Experiment gives Sr2Cu3O4Br2 (I4/mmm) a volume of 18.22 Å³/atom (diffraction).
Q: What does GGA-PBEsol give for Sr2Cu3O4Br2 (space group I4/mmm)?
A: The mean atomic volume is 18.0 Å³ per atom.

As measured, HGaO2 (Pnma) has a band gap of 5.27 eV (film).
Q: What does r²SCAN give for beta-HGaO2 (at p = 10 GPa)?
A: The theoretical direct band gap is 4.627 eV.

Task: estimate the PBE+U result for trigonal Ba5Eu2Pd13 (space group No. 164).
Answer: unit cell dimension a 5.639 Å and c-axis length 16.36 Å

In the lab, Ag (Fm-3m) shows a bulk modulus of 102 GPa.
Q: What does LDA give for 3C-elemental silver?
A: The K_0 is 136 GPa.

Q: What does GGA-PBE give for MnFe3B4 (space group Pm) (+1% biaxial strain in the (001) plane)?
A: The DOS near E_F (about ±0.2 eV) is 0.605 states/eV per atom, the spin polarization near E_F is -67.43 % and the largest local spin magnetic moment μ_spin is 1.674 μB.

Task: estimate the GGA-PBE result for cubic NiRu (space group No. 221) (at p = 1.5 GPa).
Answer: DOS near E_F (about ±0.2 eV) 1.189 states/eV per atom and avg. Fermi velocity v_F 4.132 10⁵ m/s

Q: What does mBJ give for In3PAs2 (space group P3m1)?
A: The electron effective mass is 0.07 mₑ.

Q: What does GGA-PBE give for rhombohedral CoGe (cobalt monogermanide) (space group No. 166) (+1% biaxial strain parallel to (11-20))?
A: The net magnetization is 0.16 Bohr magnetons per atom.

Task: estimate the HSE06@PBE result for a 2D sheet of Bi2Sb2S3Te2Se.
Answer: theoretical E_gap 1.34 eV

Q: What does PBE+U give for orthorhombic Ti3VO6 (space group No. 65)?
A: The net magnetization is 0.00 Bohr magnetons per atom.

Q: What does PBE+D3(BJ) give for trigonal BiTaC2 (space group No. 156)?
A: The E_f is 0.76 eV atom⁻¹.

Task: estimate the SevenNet-0+D3(BJ) (machine-learned potential) result for cubic PbTaSbO6 (space group No. 216).
Answer: polycrystalline longitudinal elastic wave velocity v_l 5.763 km/s, isotropic aggregate V_S 2.742 km/s and Debye temperature from elastic constants 382.0 K